## VRh3 (P63/mmc)
r2SCAN results
cell volume per atom: 13.4 Å³ per atom
measured: VRh3 (Pm-3m): volume 13.66 Å³/atom (diffraction)

## NaReO4 (sodium perrhenate) (#141)
HSE06 results
cell volume per atom: 16.0 Å³ per atom

## RbBi2F7 (#12)
r2SCAN+rVV10, harmonic results
min ω_opt(Γ) (r2SCAN, < 0 if imaginary): 40 cm⁻¹
max. phonon frequency at q = 0 (r2SCAN, without NAC): 478 cm⁻¹
lowest cell-doubling phonon frequency (r2SCAN, negative if imaginary): -61 cm⁻¹
frequency of the most unstable phonon mode from r2SCAN (negative, or 0 if all modes are stable): -61 cm⁻¹
highest phonon frequency calculated with r2SCAN: 488 cm⁻¹

## ZnSc2S4 (#227)
r2SCAN+rVV10 results
net spin moment: 0.00 μB/atom

## CsSmMnSe3 (#63)
r2SCAN+rVV10 results
cell volume per atom: 31.0 Å³ per atom
measured: volume 31.32 Å³/atom (153 K, diffraction)

## Mg2V2O7 (C2/m)
r2SCAN results
net spin moment: 0.00 μB/atom

## Rb3TiCl4F2 (#139)
r2SCAN+rVV10 results
formation enthalpy: -2.61 eV/atom

## S2O3Cl4 (#1)
r2SCAN+D4 results
calculated lowest direct bandgap: 3.03 eV

## AgSeO3 (#62)
r2SCAN results
maximum local moment m_max: 0.44 Bohr magnetons
μ0M: 0.17 T
min(E_non-FM) − EFM: 9 meV per magnetic atom

## UIrPtAlSi (#129)
r2SCAN results
cell volume per atom: 17.6 Å³ per atom

## alpha-cobalt metavanadate (#12)
r2SCAN+U results
formation enthalpy: -2.12 eV/atom

## BaOs2B2 (#139)
PBE results
formation enthalpy: -0.18 eV/atom

## NaPS3 (#9)
HSE06 results
net spin moment: 0.00 μB/atom

## Mn3AlO6 (#33)
r2SCAN results
theoretical density: 4.63 g/cm3
crystal binding energy relative to isolated atoms: 5.37 eV/atom
DOS at the Fermi level: 0.058 per eV per atom

## YCuMgSeS2 (#63)
HSE06 results
cell volume per atom: 19.6 Å³ per atom

## CsTlSn2Te6 (#1)
HSEsol results
cell volume per atom: 39.0 Å³ per atom

## MgCd(BF4)F3 (#148)
r2SCAN+rVV10 results
net spin moment: 0.00 μB/atom

## BiAuBr6 (#15)
r2SCAN+rVV10 results
net spin moment: 0.00 μB/atom

## FeCr2O4 (I41/amd), element: Fe
PBEsol+U+V results
mean Hubbard parameter U from linear-response calculations: 7.35 eV
average metal–ligand intersite Hubbard V from linear response: 1.15 eV
d-projected weight at the valence-band maximum (VBM) within PBEsol+U+V: 50 %

## PbICl (lead chloride iodide) (#62)
r2SCAN results
formation enthalpy: -1.07 eV/atom

## Ba2NI (#166)
PBE results
net spin moment: 0.00 μB/atom

## MnCrO3 (#2)
r2SCAN+rVV10 results
theoretical density: 5.24 g/cm3
formation energy with respect to competing phases: 19 meV per atom
crystal binding energy relative to isolated atoms: 5.44 eV/atom

## Gd2CBr (#194)
r2SCAN+rVV10 results
cell volume per atom: 21.2 Å³ per atom

## MgBrCl (magnesium bromide chloride) (#14)
HSE06+D3 results
calculated lowest direct bandgap: 6.27 eV
theoretical density: 3.27 g/cm3
formation energy with respect to competing phases: 6 meV per atom

## rock-salt tin arsenide (#225)
anisotropic Eliashberg theory in PBEsol results
Tc obtained by solving the anisotropic Eliashberg equations: 0.7 K
measured: superconducting temperature 3.5 K (NaCl structure)

## Sr2CoCrO5 (#46), transition: Néel
r2SCAN+U fit to orders results
MFA antiferromagnetic transition temperature T_N by energy-mapping analysis: 429 K
θCW (fit to energies of magnetic configurations): -479 K
magnon bandwidth from energy mapping: 74 meV
spin-wave velocity vsw from exchange constants fitted to different magnetic orders: 21.1 km/s

## Na2ZnAlF7 weberite
r2SCAN results
cell volume per atom: 11.9 Å³ per atom
measured: volume 11.93 Å³/atom (diffraction)

## NaMn2AsS (#156)
r2SCAN results
calculated bandgap: 0.25 eV

## TlTaB2O6 (#9)
r2SCAN results
net spin moment: 0.00 μB/atom

## Al3CrO6 (R-3)
r2SCAN+U results
theoretical density: 4.31 g/cm3
formation energy with respect to competing phases: 18 meV per atom

## MnAl2C2 (#13)
r2SCAN results
net spin moment: 0.00 μB/atom

## anti-Ruddlesden-Popper Ca4P2O
HSE06 results
calculated lowest direct bandgap: 2.27 eV